Relaxed structures from a DFT study of interstitial Co in GeSe (Pnma)

They can include metastable forms and reference structures, such as a clean host or a free molecule. Learned potentials proposed many of the starting structures, and made any amorphous part.

A periodic cell (CoGe24Se24, charge +3), relaxed in r2SCAN+rVV10 with forces of up to 0.14 eV/Å left:
49
Lattice="0 -3.7969 -9.0978 0 -11.3908 0 -10.9665 0 -4.5489" pbc="T T T"
Ge -9.762 -14.264 -13.133
Se -9.414 -12.286 -11.439
Se -9.349 -8.517 -11.441
Se -9.324 -4.705 -11.431
Ge -6.865 -4.639 -10.778
Ge -6.777 -12.23 -10.677
Ge -6.784 -8.446 -10.723
Ge -1.483 -12.401 -9.654
Ge -1.472 -8.592 -9.553
Ge -1.449 -4.843 -9.547
Se -3.962 -12.417 -9.068
Se -3.943 -8.587 -9.082
Se -7.199 -6.56 -9.105
Se -7.286 -2.751 -9.091
Se -7.158 -10.329 -9.044
Se -3.923 -4.805 -8.926
Ge -9.68 -6.579 -8.597
Ge -9.611 -10.393 -8.485
Ge -9.706 -2.734 -8.456
Ge -4.255 -10.474 -7.396
Ge -4.176 -6.75 -7.27
Ge -4.213 -2.855 -7.29
Se -1.66 -10.493 -6.911
Se -9.401 -8.457 -6.89
Se -1.589 -6.603 -6.868
Se -9.384 -4.67 -6.901
Se -9.372 -12.261 -6.806
Se -1.595 -2.89 -6.771
Ge -6.912 -8.447 -6.262
Ge -6.868 -12.24 -6.183
Ge -6.862 -4.638 -6.246
Ge -0.686 -8.495 -5.494
Ge -0.541 -12.532 -5.422
Ge -1.243 -4.778 -5.102
Se -3.55 -8.847 -4.561
Se -7.295 -6.561 -4.592
Se -3.694 -12.233 -4.513
Co -1.843 -10.719 -4.534
Se -7.263 -10.315 -4.545
Se -3.718 -4.829 -4.53
Se -7.173 -2.781 -4.529
Ge -9.773 -6.586 -4.055
Ge -9.665 -2.781 -4.037
Ge -4.459 -10.512 -2.863
Ge -4.001 -6.826 -2.94
Ge -4.081 -2.855 -2.929
Se -1.861 -10.585 -2.178
Se -1.635 -6.688 -2.184
Se -1.684 -2.893 -2.146

A periodic cell (CoGe24Se24, charge +3, atomic moments summing to 1.9 μB), relaxed in r2SCAN+rVV10 with forces of up to 0.14 eV/Å left:
49
Lattice="0 -3.7969 -9.0978 0 -11.3908 0 -10.9665 0 -4.5489" pbc="T T T"
Se -9.36 -12.295 -11.462
Se -9.306 -8.499 -11.492
Se -9.306 -4.712 -11.438
Ge -6.859 -4.636 -10.765
Ge -6.808 -12.242 -10.703
Ge -6.748 -8.417 -10.707
Ge -1.463 -12.367 -9.637
Ge -1.462 -8.604 -9.568
Ge -1.479 -4.86 -9.56
Se -7.123 -10.344 -9.062
Se -7.187 -6.545 -9.083
Se -7.245 -2.754 -9.084
Se -3.913 -12.429 -9.031
Se -3.932 -8.61 -9.046
Se -3.923 -4.835 -8.935
Ge -9.578 -10.37 -8.507
Ge -9.665 -6.587 -8.544
Ge -9.696 -2.771 -8.478
Ge -4.241 -10.513 -7.381
Ge -4.185 -6.772 -7.262
Ge -4.191 -2.893 -7.276
Se -1.579 -10.461 -6.898
Se -9.355 -8.463 -6.855
Se -1.604 -6.607 -6.851
Se -9.37 -4.691 -6.87
Se -9.36 -12.255 -6.84
Se -1.61 -2.903 -6.798
Ge -6.868 -8.439 -6.252
Ge -6.852 -4.659 -6.252
Ge -6.863 -12.255 -6.232
Ge -0.57 -8.449 -5.494
Ge -0.571 -12.494 -5.444
Ge -1.26 -4.77 -5.092
Se -7.218 -10.344 -4.573
Se -7.215 -6.565 -4.561
Se -7.161 -2.779 -4.56
Se -3.807 -12.327 -4.513
Co -2.035 -10.609 -4.475
Se -3.692 -8.731 -4.548
Se -3.755 -4.826 -4.53
Ge -9.691 -6.609 -4.094
Ge -9.642 -2.769 -4.073
Ge -9.703 -10.467 -4.043
Ge -4.553 -10.515 -2.946
Ge -4.101 -6.785 -2.908
Ge -4.174 -2.899 -2.897
Se -1.684 -6.69 -2.187
Se -1.725 -2.911 -2.151
Se -1.912 -10.541 -2.124

A periodic cell (CoGe24Se24, charge +1), relaxed in r2SCAN+rVV10 with forces of up to 0.15 eV/Å left:
49
Lattice="0 -3.7969 -9.0978 0 -11.3908 0 -10.9665 0 -4.5489" pbc="T T T"
Se -9.421 -8.517 -11.578
Se -9.333 -4.689 -11.567
Se -9.417 -12.321 -11.482
Ge -6.928 -8.474 -10.897
Ge -6.86 -4.652 -10.9
Ge -7.047 -12.287 -10.791
Ge -1.4 -12.428 -9.62
Ge -1.444 -8.513 -9.57
Ge -1.488 -4.608 -9.633
Se -7.209 -10.409 -9.214
Se -7.215 -6.587 -9.236
Se -7.2 -2.79 -9.184
Se -3.853 -12.405 -8.996
Se -3.902 -4.795 -9.004
Se -3.867 -8.595 -8.929
Ge -9.632 -6.616 -8.537
Ge -9.647 -10.511 -8.448
Ge -9.647 -2.752 -8.384
Ge -4.241 -2.928 -7.379
Ge -4.068 -10.502 -7.287
Ge -4.112 -6.814 -7.088
Se -9.242 -8.526 -6.911
Se -9.011 -12.285 -6.764
Se -1.584 -10.586 -6.827
Se -1.554 -6.611 -6.845
Se -9.18 -4.725 -6.846
Se -1.793 -2.886 -6.658
Ge -6.716 -8.434 -6.311
Ge -6.659 -4.7 -6.192
Ge -6.212 -12.337 -6.01
Ge -0.677 -8.584 -5.432
Ge -1.468 -12.361 -5.005
Ge -1.321 -4.786 -5.049
Se -3.68 -8.568 -4.923
Se -6.97 -10.228 -4.546
Se -7.115 -6.674 -4.532
Se -7.077 -2.851 -4.483
Se -3.955 -12.347 -4.354
Se -3.834 -4.836 -4.421
Ge -9.625 -2.717 -4.24
Ge -9.546 -10.395 -4.123
Ge -9.66 -6.696 -4.148
Co -5.565 -8.59 -3.436
Ge -3.982 -6.935 -3.12
Ge -4.181 -2.906 -2.713
Ge -4.471 -10.441 -2.456
Se -1.881 -10.353 -2.304
Se -1.746 -6.689 -2.153
Se -1.71 -2.834 -2.138

A periodic cell (CoGe24Se24, charge +1, atomic moments summing to 1.9 μB), relaxed in r2SCAN+rVV10 with forces of up to 0.13 eV/Å left:
49
Lattice="0 -3.7969 -9.0978 0 -11.3908 0 -10.9665 0 -4.5489" pbc="T T T"
Ge -9.701 -14.207 -13.12
Se -9.383 -8.511 -11.506
Se -9.327 -4.715 -11.478
Se -9.478 -12.324 -11.404
Ge -6.855 -4.662 -10.87
Ge -6.876 -8.485 -10.85
Ge -7.089 -12.292 -10.723
Ge -1.37 -12.373 -9.586
Ge -1.368 -8.565 -9.615
Ge -1.395 -4.76 -9.599
Se -7.193 -6.586 -9.207
Se -7.227 -10.379 -9.144
Se -3.858 -4.792 -9.061
Se -7.218 -2.798 -9.124
Se -3.836 -12.395 -9.013
Se -3.831 -8.613 -9.05
Ge -9.652 -6.605 -8.569
Ge -9.695 -10.42 -8.515
Ge -9.693 -2.822 -8.478
Ge -4.111 -6.731 -7.352
Ge -4.177 -2.921 -7.369
Ge -4.106 -10.491 -7.337
Se -9.301 -8.498 -6.914
Se -1.589 -6.6 -6.872
Se -9.261 -4.738 -6.853
Se -9.28 -12.288 -6.823
Se -1.599 -10.542 -6.844
Se -1.71 -2.883 -6.719
Ge -6.795 -8.47 -6.301
Ge -6.765 -12.279 -6.241
Ge -6.762 -4.703 -6.225
Ge -0.869 -8.564 -5.377
Ge -1.356 -12.363 -5.064
Ge -1.335 -4.779 -5.083
Se -3.539 -8.57 -4.703
Se -7.181 -10.319 -4.589
Se -7.184 -6.665 -4.555
Se -7.143 -2.8 -4.569
Se -3.844 -12.381 -4.492
Se -3.821 -4.818 -4.49
Ge -9.713 -6.676 -4.051
Ge -9.658 -2.785 -4.106
Co -5.717 -8.578 -3.454
Ge -4.072 -10.404 -2.941
Ge -4.04 -6.792 -2.928
Ge -4.155 -2.915 -2.8
Se -1.685 -10.444 -2.216
Se -1.649 -6.694 -2.185
Se -1.682 -2.875 -2.19

A periodic cell (CoGe24Se24, charge -1), relaxed in r2SCAN+rVV10:
49
Lattice="0 -3.7969 -9.0978 0 -11.3908 0 -10.9665 0 -4.5489" pbc="T T T"
Ge -9.76 -14.261 -13.138
Se -9.42 -8.53 -11.554
Se -9.501 -12.346 -11.474
Se -9.404 -4.796 -11.461
Ge -6.907 -4.712 -10.952
Ge -7.056 -12.268 -10.882
Ge -6.881 -8.561 -10.789
Se -7.199 -2.8 -9.256
Se -7.311 -10.456 -9.22
Se -7.136 -6.621 -9.172
Se -3.73 -12.387 -9.044
Se -3.759 -8.564 -9.047
Se -3.803 -4.745 -9.044
Ge -9.544 -6.724 -8.457
Ge -9.651 -2.844 -8.513
Ge -9.995 -10.398 -8.244
Ge -4.084 -10.449 -7.376
Ge -4.156 -2.875 -7.364
Ge -4.053 -6.707 -7.34
Se -9.157 -4.739 -6.883
Se -9.274 -12.373 -6.802
Se -1.611 -10.478 -6.791
Se -9.057 -8.557 -6.794
Se -1.557 -6.606 -6.76
Se -1.71 -2.873 -6.656
Ge -6.715 -12.256 -6.209
Ge -6.638 -4.719 -6.218
Ge -6.313 -8.452 -6.112
Ge -0.532 -8.546 -5.434
Ge -1.473 -12.308 -5.007
Ge -1.424 -4.775 -4.967
Se -3.953 -12.311 -4.562
Se -7.107 -2.83 -4.582
Se -3.685 -8.536 -4.496
Se -7.198 -6.587 -4.492
Se -3.921 -4.824 -4.542
Se -7.233 -10.484 -4.443
Ge -9.77 -6.759 -4.158
Ge -9.657 -2.796 -4.179
Co -5.991 -8.609 -3.777
Ge -4.543 -10.295 -2.852
Ge -4.248 -2.863 -2.925
Ge -4.352 -6.797 -2.826
Se -1.742 -2.83 -2.278
Se -1.493 -10.421 -2.222
Se -1.607 -6.651 -2.212
Ge -1.22 -8.509 -0.567
Ge -1.304 -4.729 -0.62
Ge -1.312 -0.923 -0.568

A periodic cell (CoGe24Se24, atomic moments summing to 1.1 μB), relaxed in r2SCAN+rVV10:
49
Lattice="0 -3.7969 -9.0978 0 -11.3908 0 -10.9665 0 -4.5489" pbc="T T T"
Se -9.419 -8.534 -11.583
Se -9.434 -12.361 -11.473
Se -9.381 -4.734 -11.546
Ge -6.897 -8.501 -10.852
Ge -6.886 -4.714 -10.905
Ge -7.037 -12.305 -10.79
Ge -1.42 -12.369 -9.669
Ge -1.491 -4.621 -9.667
Ge -1.412 -8.516 -9.625
Se -7.24 -10.421 -9.199
Se -7.217 -6.631 -9.187
Se -7.233 -2.821 -9.198
Se -3.874 -12.363 -8.993
Se -3.858 -8.566 -8.988
Se -3.912 -4.782 -9.031
Ge -9.646 -6.702 -8.49
Ge -9.688 -2.824 -8.457
Ge -9.694 -10.409 -8.445
Ge -4.204 -2.916 -7.365
Ge -4.089 -10.456 -7.316
Ge -4.076 -6.76 -7.174
Se -9.137 -8.546 -6.891
Se -1.549 -6.587 -6.858
Se -9.21 -12.316 -6.817
Se -1.602 -10.542 -6.827
Se -9.247 -4.757 -6.846
Se -1.739 -2.845 -6.715
Ge -6.61 -12.321 -6.184
Ge -6.731 -4.742 -6.235
Ge -6.271 -8.488 -6.038
Ge -0.631 -8.561 -5.438
Ge -1.329 -4.748 -5.089
Ge -1.454 -12.336 -5.029
Se -3.638 -8.452 -4.802
Se -7.131 -2.855 -4.565
Se -3.947 -12.314 -4.483
Se -7.127 -10.418 -4.538
Se -7.129 -6.633 -4.478
Se -3.828 -4.761 -4.537
Ge -9.67 -2.763 -4.206
Ge -9.679 -10.433 -4.124
Ge -9.674 -6.764 -4.147
Co -5.639 -8.628 -3.523
Ge -4.077 -6.737 -2.981
Ge -4.189 -2.866 -2.864
Ge -4.476 -10.541 -2.586
Se -1.902 -10.345 -2.308
Se -1.693 -6.645 -2.212
Se -1.729 -2.82 -2.189

A periodic cell (CoGe24Se24, charge +2, atomic moments summing to 1 μB), relaxed in r2SCAN+rVV10 with forces of up to 0.11 eV/Å left:
49
Lattice="0 -3.7969 -9.0978 0 -11.3908 0 -10.9665 0 -4.5489" pbc="T T T"
Se -9.391 -8.514 -11.546
Se -9.316 -4.704 -11.506
Se -9.462 -12.338 -11.413
Ge -6.882 -8.497 -10.874
Ge -6.85 -4.667 -10.906
Ge -7.11 -12.294 -10.715
Ge -1.378 -8.566 -9.593
Ge -1.405 -4.755 -9.567
Ge -1.394 -12.383 -9.55
Se -7.212 -10.396 -9.157
Se -7.156 -6.597 -9.232
Se -7.191 -2.799 -9.155
Se -3.838 -12.403 -8.969
Se -3.832 -8.604 -9.02
Se -3.858 -4.789 -9.022
Ge -9.602 -6.587 -8.568
Ge -9.667 -10.471 -8.472
Ge -9.648 -2.819 -8.417
Ge -4.113 -10.484 -7.314
Ge -4.12 -6.73 -7.319
Ge -4.196 -2.922 -7.34
Se -9.303 -8.496 -6.915
Se -9.16 -12.289 -6.777
Se -1.61 -10.533 -6.812
Se -1.575 -6.607 -6.844
Se -9.197 -4.747 -6.831
Se -1.74 -2.895 -6.658
Ge -6.827 -8.455 -6.342
Ge -6.668 -4.702 -6.172
Ge -6.594 -12.283 -6.132
Ge -0.657 -8.548 -5.444
Ge -1.36 -12.35 -5.034
Ge -1.324 -4.803 -5.037
Se -3.65 -8.583 -4.739
Se -7.119 -10.253 -4.566
Se -7.16 -6.694 -4.538
Se -7.103 -2.825 -4.504
Se -3.868 -12.354 -4.439
Se -3.835 -4.818 -4.427
Ge -9.638 -2.741 -4.164
Ge -9.651 -10.413 -4.056
Ge -9.695 -6.701 -4.079
Co -5.669 -8.546 -3.367
Ge -4.037 -6.825 -2.958
Ge -4.06 -10.36 -2.945
Ge -4.142 -2.905 -2.722
Se -1.703 -10.446 -2.195
Se -1.67 -2.87 -2.16
Se -1.711 -6.71 -2.146

A periodic cell (CoGe24Se24, charge +2, atomic moments summing to 2.7 μB), relaxed in r2SCAN+rVV10 with forces of up to 0.13 eV/Å left:
49
Lattice="0 -3.7969 -9.0978 0 -11.3908 0 -10.9665 0 -4.5489" pbc="T T T"
Se -9.377 -8.524 -11.549
Se -9.284 -4.73 -11.508
Se -9.433 -12.343 -11.388
Ge -6.809 -4.666 -10.877
Ge -6.872 -8.499 -10.85
Ge -7.065 -12.322 -10.666
Ge -1.4 -12.367 -9.557
Ge -1.364 -8.542 -9.597
Ge -1.391 -4.751 -9.555
Se -7.165 -6.59 -9.214
Se -7.216 -10.403 -9.137
Se -7.195 -2.831 -9.111
Se -3.851 -12.376 -8.985
Se -3.817 -8.586 -9.016
Se -3.852 -4.793 -8.994
Ge -9.617 -6.587 -8.57
Ge -9.68 -10.478 -8.502
Ge -9.666 -2.846 -8.42
Ge -4.114 -10.457 -7.312
Ge -4.108 -6.725 -7.298
Ge -4.18 -2.901 -7.334
Se -9.372 -8.513 -6.919
Se -9.181 -12.305 -6.804
Se -1.606 -10.503 -6.793
Se -1.569 -6.607 -6.819
Se -9.172 -4.768 -6.833
Se -1.715 -2.863 -6.684
Ge -6.901 -8.477 -6.457
Ge -6.622 -12.327 -6.191
Ge -6.64 -4.689 -6.196
Ge -0.648 -8.536 -5.43
Ge -1.354 -12.337 -5.027
Ge -1.31 -4.767 -5.045
Se -7.161 -10.303 -4.657
Se -7.179 -6.707 -4.6
Se -3.85 -12.361 -4.468
Se -3.569 -8.578 -4.524
Se -3.805 -4.797 -4.468
Se -7.082 -2.828 -4.523
Ge -9.618 -2.766 -4.174
Ge -9.722 -6.718 -4.059
Ge -9.672 -10.43 -4.03
Co -5.766 -8.541 -3.558
Ge -4.113 -10.46 -2.858
Ge -4.058 -6.699 -2.847
Ge -4.148 -2.897 -2.777
Se -1.712 -10.458 -2.167
Se -1.667 -6.672 -2.151
Se -1.677 -2.847 -2.162

A periodic cell (CoGe24Se24, charge +3), relaxed in r2SCAN+rVV10 with forces of up to 0.11 eV/Å left:
49
Lattice="0 -3.7969 -9.0978 0 -11.3908 0 -10.9665 0 -4.5489" pbc="T T T"
Se -9.414 -8.552 -11.6
Se -9.357 -4.744 -11.566
Se -9.472 -12.376 -11.424
Ge -6.901 -4.714 -10.959
Ge -6.931 -8.528 -10.914
Ge -7.112 -12.357 -10.743
Ge -1.439 -8.543 -9.586
Ge -1.478 -12.362 -9.477
Ge -1.481 -4.691 -9.549
Se -7.2 -6.623 -9.283
Se -7.208 -10.446 -9.211
Se -7.172 -2.851 -9.18
Se -3.929 -4.75 -9.068
Se -3.937 -12.376 -8.986
Se -3.881 -8.576 -9.015
Ge -9.612 -6.613 -8.562
Ge -9.648 -10.514 -8.497
Ge -9.602 -2.848 -8.374
Ge -4.335 -2.894 -7.38
Ge -4.171 -10.459 -7.32
Ge -4.152 -6.684 -7.334
Se -9.314 -8.541 -6.934
Se -1.595 -6.556 -6.894
Se -9.064 -12.297 -6.774
Se -1.655 -10.522 -6.848
Se -9.092 -4.793 -6.826
Se -1.891 -2.853 -6.622
Ge -6.836 -8.485 -6.414
Ge -6.481 -12.327 -6.105
Ge -6.546 -4.72 -6.137
Ge -0.652 -8.516 -5.517
Ge -1.332 -4.772 -5.057
Ge -1.415 -12.305 -5.037
Se -3.67 -8.511 -4.865
Se -7.061 -10.223 -4.567
Se -7.1 -6.796 -4.505
Se -7.075 -2.844 -4.492
Se -3.933 -12.307 -4.381
Se -3.847 -4.804 -4.385
Ge -9.621 -2.786 -4.249
Ge -9.614 -10.43 -4.093
Ge -9.676 -6.772 -4.102
Co -5.684 -8.553 -3.428
Ge -4.047 -10.222 -3.098
Ge -4.07 -6.847 -3.021
Ge -4.16 -2.885 -2.633
Se -1.807 -10.369 -2.199
Se -1.792 -6.718 -2.119
Se -1.684 -2.821 -2.128

A periodic cell (CoGe24Se24, charge +2, net moment 1 μB), relaxed in HSE06:
49
Lattice="0 -3.7969 -9.0978 0 -11.3908 0 -10.9665 0 -4.5489" pbc="T T T"
Se -9.399 -8.511 -11.537
Se -9.301 -4.693 -11.489
Se -9.466 -12.333 -11.411
Ge -6.894 -8.49 -10.867
Ge -6.842 -4.659 -10.881
Ge -7.14 -12.28 -10.69
Ge -1.39 -8.564 -9.589
Ge -1.404 -4.774 -9.559
Ge -1.385 -12.392 -9.546
Se -7.16 -6.592 -9.222
Se -7.225 -10.381 -9.15
Se -7.198 -2.781 -9.14
Se -3.82 -12.405 -8.978
Se -3.832 -8.608 -9.023
Se -3.852 -4.799 -9.024
Ge -9.597 -6.575 -8.566
Ge -9.67 -10.459 -8.463
Ge -9.653 -2.815 -8.412
Ge -4.092 -10.486 -7.317
Ge -4.106 -6.731 -7.328
Ge -4.176 -2.919 -7.346
Se -9.303 -8.482 -6.909
Se -1.567 -6.6 -6.861
Se -9.169 -12.288 -6.773
Se -1.592 -10.541 -6.835
Se -9.201 -4.74 -6.825
Se -1.723 -2.891 -6.688
Ge -6.837 -8.455 -6.335
Ge -6.695 -4.704 -6.165
Ge -6.639 -12.285 -6.136
Ge -0.706 -8.548 -5.468
Ge -1.318 -4.791 -5.062
Ge -1.352 -12.358 -5.046
Se -3.651 -8.598 -4.734
Se -7.149 -10.271 -4.565
Se -3.847 -12.378 -4.451
Se -7.189 -6.68 -4.544
Se -7.115 -2.814 -4.499
Se -3.817 -4.832 -4.447
Ge -9.709 -6.689 -4.075
Ge -9.64 -2.738 -4.139
Ge -9.662 -10.414 -4.045
Co -5.666 -8.549 -3.368
Ge -3.982 -6.817 -2.978
Ge -4.029 -10.398 -2.948
Ge -4.139 -2.912 -2.734
Se -1.686 -10.465 -2.18
Se -1.683 -6.71 -2.153
Se -1.678 -2.877 -2.159

A periodic cell (CoGe24Se24, charge +2, net moment 3 μB), relaxed in HSE06:
49
Lattice="0 -3.7969 -9.0978 0 -11.3908 0 -10.9665 0 -4.5489" pbc="T T T"
Ge -9.687 -14.205 -13.102
Ge -9.716 -10.473 -13.127
Se -9.37 -8.504 -11.516
Se -9.292 -4.703 -11.478
Se -9.439 -12.323 -11.373
Ge -6.884 -8.478 -10.83
Ge -6.837 -4.661 -10.837
Ge -7.108 -12.294 -10.6
Ge -1.36 -8.561 -9.583
Ge -1.374 -12.385 -9.542
Ge -1.388 -4.79 -9.547
Se -7.187 -6.584 -9.185
Se -7.256 -10.359 -9.102
Se -7.234 -2.813 -9.074
Se -3.825 -12.397 -9.011
Se -3.812 -8.609 -9.038
Se -3.85 -4.806 -9.041
Ge -9.641 -6.558 -8.556
Ge -9.725 -10.458 -8.476
Ge -9.708 -2.821 -8.384
Ge -4.156 -2.921 -7.372
Ge -4.079 -10.485 -7.337
Ge -4.105 -6.73 -7.347
Se -9.395 -8.487 -6.906
Se -1.579 -6.622 -6.877
Se -9.242 -12.283 -6.762
Se -1.575 -10.524 -6.839
Se -9.205 -4.75 -6.799
Se -1.694 -2.876 -6.741
Ge -6.938 -8.459 -6.444
Ge -6.709 -12.314 -6.211
Ge -6.692 -4.686 -6.19
Ge -0.776 -8.552 -5.424
Ge -1.305 -12.367 -5.079
Ge -1.279 -4.776 -5.115
Se -7.187 -10.296 -4.65
Se -3.529 -8.597 -4.588
Se -7.185 -6.69 -4.585
Se -3.789 -12.393 -4.493
Se -3.756 -4.812 -4.488
Se -7.11 -2.808 -4.523
Ge -9.633 -2.76 -4.121
Co -5.732 -8.543 -3.51
Ge -4.013 -10.475 -2.899
Ge -3.961 -6.713 -2.88
Ge -4.109 -2.914 -2.795
Se -1.658 -10.476 -2.16
Se -1.611 -6.696 -2.155
Se -1.65 -2.879 -2.162

A periodic cell (CoGe24Se24, charge +1, net moment 2 μB), relaxed in HSE06:
49
Lattice="0 -3.7969 -9.0978 0 -11.3908 0 -10.9665 0 -4.5489" pbc="T T T"
Ge -9.702 -14.208 -13.117
Se -9.352 -8.504 -11.501
Se -9.31 -4.707 -11.477
Se -9.489 -12.318 -11.395
Ge -6.885 -8.488 -10.854
Ge -6.855 -4.65 -10.842
Ge -7.134 -12.286 -10.667
Ge -1.372 -12.383 -9.587
Ge -1.369 -8.562 -9.61
Ge -1.404 -4.775 -9.589
Se -7.195 -6.585 -9.201
Se -7.276 -10.37 -9.123
Se -3.82 -8.622 -9.05
Se -3.856 -4.792 -9.062
Se -7.254 -2.796 -9.09
Se -3.824 -12.395 -9.025
Ge -9.649 -6.579 -8.572
Ge -9.724 -10.427 -8.499
Ge -9.704 -2.831 -8.428
Ge -4.107 -6.728 -7.367
Ge -4.162 -2.909 -7.376
Ge -4.087 -10.499 -7.34
Se -1.59 -10.53 -6.863
Se -9.351 -8.485 -6.914
Se -1.594 -6.618 -6.897
Se -9.274 -12.289 -6.805
Se -9.242 -4.748 -6.824
Se -1.697 -2.887 -6.755
Ge -6.882 -8.466 -6.359
Ge -6.766 -12.282 -6.232
Ge -6.752 -4.704 -6.211
Ge -1 -8.561 -5.348
Ge -1.319 -12.373 -5.097
Ge -1.309 -4.779 -5.118
Se -3.526 -8.582 -4.703
Se -7.215 -10.307 -4.626
Se -7.194 -6.676 -4.578
Se -7.126 -2.797 -4.556
Se -3.798 -12.387 -4.515
Se -3.779 -4.825 -4.513
Ge -9.628 -2.791 -4.098
Ge -9.701 -6.645 -4.04
Co -5.739 -8.572 -3.434
Ge -4.033 -10.432 -2.954
Ge -3.987 -6.767 -2.929
Ge -4.136 -2.918 -2.826
Se -1.673 -10.467 -2.211
Se -1.624 -6.689 -2.189
Se -1.682 -2.879 -2.189

A periodic cell (CoGe24Se24, net moment 1 μB), relaxed in HSE06:
49
Lattice="0 -3.7969 -9.0978 0 -11.3908 0 -10.9665 0 -4.5489" pbc="T T T"
Se -9.304 -8.525 -11.487
Se -9.316 -4.724 -11.493
Se -9.413 -12.341 -11.402
Ge -6.829 -8.502 -10.876
Ge -6.828 -4.7 -10.836
Ge -7.024 -12.331 -10.732
Ge -1.403 -12.366 -9.678
Ge -1.412 -4.647 -9.676
Ge -1.398 -8.522 -9.611
Se -7.2 -10.413 -9.176
Se -7.162 -6.632 -9.184
Se -3.813 -4.771 -9.056
Se -7.202 -2.823 -9.123
Se -3.829 -12.367 -9.009
Se -3.82 -8.583 -8.963
Ge -9.67 -10.455 -8.569
Ge -9.624 -6.611 -8.599
Ge -9.672 -2.849 -8.466
Ge -4.125 -2.924 -7.379
Ge -4.068 -10.494 -7.3
Ge -4.061 -6.733 -7.183
Se -9.256 -12.302 -6.854
Se -9.319 -8.525 -6.945
Se -9.216 -4.769 -6.859
Se -1.589 -10.502 -6.78
Se -1.544 -6.624 -6.835
Se -1.667 -2.844 -6.742
Ge -6.742 -12.308 -6.255
Ge -6.847 -8.497 -6.345
Ge -6.723 -4.723 -6.218
Ge -1.217 -8.567 -5.155
Ge -1.288 -4.747 -5.122
Ge -1.396 -12.348 -5.038
Se -3.721 -8.389 -4.919
Se -7.19 -10.356 -4.639
Se -7.145 -6.705 -4.563
Se -3.778 -4.734 -4.555
Se -7.141 -2.811 -4.575
Se -3.873 -12.34 -4.494
Ge -9.639 -2.829 -4.088
Ge -9.696 -10.421 -4.027
Ge -9.655 -6.658 -4.018
Co -5.599 -8.706 -3.468
Ge -4.034 -6.697 -3
Ge -4.133 -2.859 -2.857
Ge -4.368 -10.651 -2.582
Se -1.854 -10.37 -2.301
Se -1.66 -6.641 -2.232
Se -1.681 -2.836 -2.194

A periodic cell (CoGe24Se24, charge -1), relaxed in HSE06 with forces of up to 0.10 eV/Å left:
49
Lattice="0 -3.7969 -9.0978 0 -11.3908 0 -10.9665 0 -4.5489" pbc="T T T"
Ge -9.76 -14.257 -13.125
Se -9.411 -8.514 -11.553
Se -9.491 -12.34 -11.481
Se -9.415 -4.788 -11.449
Ge -7.058 -12.263 -10.883
Ge -6.93 -4.714 -10.936
Ge -6.874 -8.544 -10.785
Se -7.2 -2.783 -9.258
Se -7.313 -10.451 -9.241
Se -7.149 -6.615 -9.159
Se -3.689 -12.389 -9.063
Se -3.741 -8.569 -9.048
Se -3.787 -4.767 -9.045
Ge -9.644 -2.833 -8.504
Ge -9.56 -6.721 -8.44
Ge -9.998 -10.399 -8.204
Ge -4.058 -10.465 -7.397
Ge -4.034 -6.707 -7.352
Ge -4.147 -2.878 -7.389
Se -9.168 -4.734 -6.875
Se -9.271 -12.372 -6.777
Se -1.59 -10.494 -6.817
Se -9.073 -8.551 -6.78
Se -1.546 -6.61 -6.788
Se -1.724 -2.887 -6.664
Ge -6.727 -12.244 -6.188
Ge -6.666 -4.722 -6.197
Ge -6.316 -8.459 -6.102
Ge -0.574 -8.548 -5.458
Ge -1.484 -12.317 -5.025
Ge -1.434 -4.788 -4.985
Se -3.962 -12.312 -4.577
Se -3.922 -4.823 -4.562
Se -7.115 -2.819 -4.571
Se -3.727 -8.531 -4.495
Se -7.196 -6.586 -4.479
Se -7.25 -10.48 -4.437
Ge -9.67 -2.776 -4.162
Ge -9.755 -6.749 -4.147
Co -6.004 -8.601 -3.783
Ge -4.565 -10.288 -2.86
Ge -4.219 -2.869 -2.937
Ge -4.355 -6.793 -2.829
Se -1.727 -2.841 -2.279
Se -1.471 -10.43 -2.212
Se -1.59 -6.655 -2.205
Ge -1.192 -8.513 -0.571
Ge -1.292 -4.742 -0.621
Ge -1.302 -0.946 -0.569

A periodic cell (CoGe24Se24, charge +3, net moment 2 μB), relaxed in HSE06:
49
Lattice="0 -3.7969 -9.0978 0 -11.3908 0 -10.9665 0 -4.5489" pbc="T T T"
Se -9.351 -12.307 -11.494
Se -9.313 -8.503 -11.509
Se -9.303 -4.713 -11.431
Ge -6.859 -4.649 -10.765
Ge -6.798 -12.234 -10.682
Ge -6.749 -8.421 -10.7
Ge -1.47 -12.366 -9.622
Ge -1.474 -8.603 -9.595
Ge -1.49 -4.864 -9.561
Se -7.198 -6.546 -9.079
Se -7.23 -2.761 -9.083
Se -3.905 -12.417 -9.009
Se -7.139 -10.333 -9.047
Se -3.923 -8.621 -9.022
Se -3.919 -4.846 -8.917
Ge -9.578 -10.386 -8.486
Ge -9.654 -6.591 -8.527
Ge -9.658 -2.77 -8.47
Ge -4.196 -10.511 -7.347
Ge -4.165 -2.892 -7.268
Ge -4.16 -6.781 -7.248
Se -1.569 -10.464 -6.918
Se -1.584 -6.601 -6.888
Se -9.363 -4.683 -6.869
Se -9.332 -12.267 -6.82
Se -9.355 -8.468 -6.843
Se -1.586 -2.929 -6.837
Ge -6.836 -12.252 -6.222
Ge -6.877 -8.43 -6.243
Ge -6.855 -4.66 -6.235
Ge -0.503 -12.538 -5.491
Ge -0.53 -8.418 -5.539
Ge -1.253 -4.778 -5.112
Se -7.231 -10.342 -4.573
Se -7.254 -6.56 -4.556
Se -3.737 -4.818 -4.553
Se -7.182 -2.776 -4.561
Se -3.849 -12.331 -4.49
Co -2.059 -10.581 -4.5
Se -3.731 -8.7 -4.532
Ge -9.708 -10.497 -4.06
Ge -9.732 -6.611 -4.121
Ge -9.655 -2.749 -4.078
Ge -4.616 -10.495 -2.952
Ge -4.118 -6.754 -2.908
Ge -4.184 -2.903 -2.896
Se -1.702 -6.701 -2.182
Se -1.729 -2.906 -2.163
Se -1.936 -10.537 -2.083
